Calculations on a neutral Se vacancy (site 5 of 7) in Hf3Sn2S3Se7 [P3m1] (45-atom cell) with DSH yield a computed largest gap near E$_{F}$ of 1.323 eV and a computed electronic gap between occupied and empty levels of 1.323 eV. Calculations on Ca$_{3}$AsClBr$_{2}$ [P4/mmm, No. 123] with HSE03 yield a computed largest gap near E$_{F}$ of 2.377 eV and a computed electronic gap between occupied and empty levels of 2.377 eV. With HLE16, we obtain for a neutral O$_\text{i}$ center in Hf$_{3}$GeO$_{8}$ [P2/m, No. 10] (supercell of 24 atoms) a computed largest gap near E$_{F}$ of 3.550 eV and a computed electronic gap between occupied and empty levels of 3.550 eV. Calculations on a Te$_\text{Br}$ center (4-fold site) in cesium tribromide [Pnma, No. 62] (1 out of 24) with HSE06 yield a computed largest gap near E$_{F}$ of 1.990 eV, a computed electronic gap between occupied and empty levels of 1.261 eV, a M$_{tot}$ per cell of 1 μ_B and a maximum spin magnetic moment on a single atom of 0.399 μ_B. With DD-PBE0, we obtain for a neutral V$_\text{S}$ center (site 2 of 2) in Sn$_{3}$PS$_{4}$F$_{3}$ [R3, No. 146] (supercell of 33 atoms) a computed largest gap near E$_{F}$ of 3.091 eV and a computed electronic gap between occupied and empty levels of 3.091 eV. With HSE06, we obtain for hafnium germanate [C2/c, No. 15] a computed largest gap near E$_{F}$ of 6.188 eV and a computed electronic gap between occupied and empty levels of 6.188 eV. With HSE06, we obtain for RhYSr$_{3}$O$_{6}$ [R$\bar{3}$c, No. 167] a computed largest gap near E$_{F}$ of 4.123 eV and a computed electronic gap between occupied and empty levels of 4.123 eV. With r²SCANh, we obtain for a Sb$_\text{Te}$ center (site 2 of 2) in Ba$_{4}$SeTe$_{3}$ [Pmmm, No. 47] (1 out of 12) a computed largest gap near E$_{F}$ of 1.078 eV, a M$_{tot}$ per cell of 1 μ_B and a maximum spin magnetic moment on a single atom of 0.589 μ_B. With HSE06, we obtain for a Se$_\text{S}$ center in tin(II) sulfide [P2$_{1}$/m, No. 11] (1 out of 16) a computed largest gap near E$_{F}$ of 0.667 eV and a computed electronic gap between occupied and empty levels of 0.667 eV. In the lab, undoped SnS (Pnma) shows a band gap of 1.01 eV (powder, diffuse reflectance spectroscopy). Calculations on ZnMgO$_{2}$ [Pmma, No. 51] with PBEsol yield a computed largest gap near E$_{F}$ of 2.433 eV and a computed electronic gap between occupied and empty levels of 2.433 eV. In experiments on ZnMgO2 (alloy, P63mc), the band gap is 4.5 eV (film). With TASK, we obtain for a Sc$_\text{Zn}$ center in zinc telluride [P6$_{4}$22, No. 181] (1 out of 12) (remark: doubtful: the moment doesn't fit the electron count, so bands are partly filled on this k-mesh) a computed largest gap near E$_{F}$ of 1.338 eV and a computed electronic gap between occupied and empty levels of 0.000 eV. Measurements on undoped ZnTe (F-43m) find a band gap of 2.3 eV (bulk). With B3LYP, we obtain for SnZrS$_{2}$Se$_{2}$ [P$\bar{3}$m1, No. 164] a computed largest gap near E$_{F}$ of 1.208 eV and a computed electronic gap between occupied and empty levels of 1.208 eV. With HSE06, we obtain for a Zn$_\text{Cd}$ center (site 1 of 2) in HgCd$_{2}$Te$_{3}$ [Pmn2$_{1}$, No. 31] (1 out of 8) a computed largest gap near E$_{F}$ of 0.893 eV and a computed electronic gap between occupied and empty levels of 0.893 eV. With HSE06, we obtain for a Na$_\text{Sr}$ center in double perovskite strontium aluminum niobate (25% Na doping) (remark: doubtful: differences from other cells or methods may come from unequal k-meshes, smearings or other settings) a computed largest gap near E$_{F}$ of 4.585 eV. Calculations on a neutral H interstitial in Rb3KZn2Ge2 [Pm] (32-atom cell) with r²SCAN+D3(BJ) yield a computed largest gap near E$_{F}$ of 0.527 eV and a computed electronic gap between occupied and empty levels of 0.000 eV. With HSE06, we obtain for Cd4STe3 [R3m] a computed largest gap near E$_{F}$ of 1.065 eV and a computed electronic gap between occupied and empty levels of 1.065 eV. With HSE06, we obtain for Be$_{2}$MgS$_{3}$ [Cc, No. 9] a computed largest gap near E$_{F}$ of 4.131 eV and a computed electronic gap between occupied and empty levels of 4.131 eV. With DD-r²SCANH, we obtain for sodium manganese silicate [Pc, No. 7] a computed largest gap near E$_{F}$ of 5.510 eV, a computed electronic gap between occupied and empty levels of 5.510 eV and a maximum spin magnetic moment on a single atom of 4.308 μ_B. Calculations on a neutral V$_\text{Ge}$ center in Hg$_{3}$Cs$_{2}$Ge$_{2}$S$_{8}$ [P$\bar{1}$, No. 2] (supercell of 30 atoms) with GW (G0W0 from r²SCAN) yield a computed largest gap near E$_{F}$ of 2.850 eV and a computed electronic gap between occupied and empty levels of 2.850 eV. Calculations on a Zn$_\text{Al}$ center (site 2 of 2) in Al$_{2}$Ga$_{4}$BP$_{7}$ [R3m, No. 160] (1 out of 6) with HSE06 yield a computed largest gap near E$_{F}$ of 1.252 eV and a computed electronic gap between occupied and empty levels of 0.000 eV. Calculations on a neutral Cu$_\text{i}$ center in Zn$_{3}$Cd$_{4}$Te$_{7}$ [Imm2, No. 44] (supercell of 28 atoms) with HSE06 (remark: doubtful) yield a computed largest gap near E$_{F}$ of 0.400 eV, a M$_{tot}$ per cell of 0.250 μ_B and a maximum spin magnetic moment on a single atom of 0.045 μ_B. Calculations on a Zr$_\text{Ta}$ center in KTO [C2/m, No. 12] (1 out of 6) with HSE06 yield a computed largest gap near E$_{F}$ of 2.865 eV, a computed electronic gap between occupied and empty levels of 2.694 eV, a M$_{tot}$ per cell of 1 μ_B and a maximum spin magnetic moment on a single atom of 0.545 μ_B. Measurements on undoped KTaO3 (Pm-3m) find a band gap of 3.5 eV (powder, diffuse reflectance). With r²SCAN+D3(BJ)-ATM, we obtain for a neutral Te vacancy in BaIn2Te4 [I422] (28-atom cell) a computed largest gap near E$_{F}$ of 1.104 eV and a computed electronic gap between occupied and empty levels of 1.104 eV. Calculations on a neutral V$_\text{Co}$ center in beta-HCoO$_{2}$ (supercell of 64 atoms) with B1WC (remark: doubtful: the cell's symmetry or starting geometry may have kept it from a lower structure) yield a computed largest gap near E$_{F}$ of 1.561 eV, a computed electronic gap between occupied and empty levels of 0.912 eV and a maximum spin magnetic moment on a single atom of 0.310 μ_B. Calculations on an In$_\text{Mg}$ center (site 1 of 3) in HgCd$_{2}$Mg$_{3}$Te$_{6}$ [Cm, No. 8] (1 out of 9) with HSE06 yield a computed largest gap near E$_{F}$ of 1.531 eV and a computed electronic gap between occupied and empty levels of 0.000 eV. Calculations on AgSe$_{2}$O$_{5}$ [P$\bar{1}$, No. 2] with r²SCAN+D3(BJ) yield a computed largest gap near E$_{F}$ of 2.002 eV and a computed electronic gap between occupied and empty levels of 0.000 eV. With HSE06, we obtain for a neutral Ag-on-Fe antisite in AgCuFe2O4 [P-6m2] (32-atom cell) (remark: doubtful: the moment doesn't fit the electron count, so bands are partly filled on this k-mesh) a computed largest gap near E$_{F}$ of 0.753 eV, a computed electronic gap between occupied and empty levels of 0.000 eV, a M$_{tot}$ per cell of 34.5 μ_B and a maximum spin magnetic moment on a single atom of 4.218 μ_B. With HSE06, we obtain for lanthanum fluoride sulfide [Pnma, No. 62] a computed largest gap near E$_{F}$ of 4.085 eV and a computed electronic gap between occupied and empty levels of 4.085 eV. When LaSF (P4/nmm) is measured, the band gap is 2.71 eV (powder, diffuse reflectance). With B3LYP, we obtain for a neutral V-on-Te antisite (site 1 of 4) in Mo3VTe8 [P-6m2] (36-atom cell) (remark: doubtful: the moment doesn't fit the electron count, so bands are partly filled on this k-mesh) a computed largest gap near E$_{F}$ of 0.349 eV, a computed electronic gap between occupied and empty levels of 0.000 eV, a M$_{tot}$ per cell of 3 μ_B and a maximum spin magnetic moment on a single atom of 1.352 μ_B. Calculations on a neutral V$_\text{Br}$ center (next to 3 Ge) in a sheet of PbGe$_{2}$Br$_{6}$ (supercell of 27 atoms) with HISS yield a computed largest gap near E$_{F}$ of 1.909 eV and a maximum spin magnetic moment on a single atom of 0.240 μ_B. With DD-RSH-CAM, we obtain for a Te$_\text{Se}$ center (4-fold site) in sodium tetraselenide [I$\bar{4}$2d, No. 122] (1 out of 32) a computed largest gap near E$_{F}$ of 2.447 eV and a computed electronic gap between occupied and empty levels of 2.447 eV. With PBEsol, we obtain for a neutral Ar$_\text{i}$ center in silicon dioxide [Cmc2$_{1}$, No. 36] (supercell of 24 atoms) a computed largest gap near E$_{F}$ of 5.665 eV and a computed electronic gap between occupied and empty levels of 5.665 eV. In the lab, undoped SiO2 (hexagonal, P3121) shows a band gap of 8.9 eV (direct).